r2SCAN with spin-orbit coupling predicts that Bi2Sb2C3H6Te5Cl2 (space group P1) has a r²SCAN spin-splitting energy ΔE at the VBM of 9 meV, a CBM spin splitting (r2SCAN) of 20 meV, a linear spin-splitting coefficient at the conduction band minimum (r2SCAN) of 0.66 eV Å, a r2SCAN Rashba fraction of the CBM spin texture of 100 % and a fraction of the CBM spin texture along a single axis (r2SCAN) of 51 %.

r2SCAN with the coupling to phonons predicts that TiMo2C2 (titanium molybdenum carbide) (space group #164) has a γ (r2SCAN) of 6.12 mJ/(mol K²).

DFT (r2SCAN) gives Cs4ZnGa2SnTe8 (space group #9) a phonon thermal conductivity κ_ph in the direction where it is highest, from the Boltzmann equation with r2SCAN at room temperature of 0.31 W/(m K).

DFT (r2SCAN) predicts that a (001) slab of patronite VS4 (space group #15) has a surface energy σ of 0.05 J m-2.

r2SCAN+U predicts that Ca3VO4 (calcium vanadium oxide) (space group #221) has a density ρ of 3.80 g/cm^3 and a formation energy ΔE_cp relative to the most competing phases of 71 meV atom⁻¹.

HSE06, on the structure from r2SCAN+rVV10 gives Li3Ti4Ni4In3Sn (space group #160) an ion-clamped dielectric constant from the HSE06 hybrid functional of 23.27.

DFT (r2SCAN) predicts that L11 CoPt (space group R-3m) has a bulk modulus B of 235 GPa.

r2SCAN+rVV10 gives the Ta-Au compound TaAu2 (space group #191) a density ρ of 18.82 g/cm^3, an E_coh of 5.39 eV per atom and a N(E_F) of 0.271 per eV per atom.

phonons alone in PBEsol, with the spins held in order, at 300 K gives Heusler Rh2MnGe (space group #225) a ρ_ph(300 K) of 23.58 uOhm cm and a phonon-limited electron mean free path at room temperature of 7.9 nm.

DFT-PBEsol gives Pd4H3 (palladium hydride) (space group #65) a modulus of rigidity (G) of 53 GPa and an E of 145 GPa.

DFT (r2SCAN) predicts that the Pr-Co-Al compound Pr2Co2Al (space group #15) has a volume per atom of 20.7 Å³/atom. When it is measured, the volume is 20.27 Å³/atom (diffraction).

DFT (r2SCAN) gives a (211) slab of Si4C3 (space group #199) (remark: may be polar) a surface energy σ of 2.25 J m-2.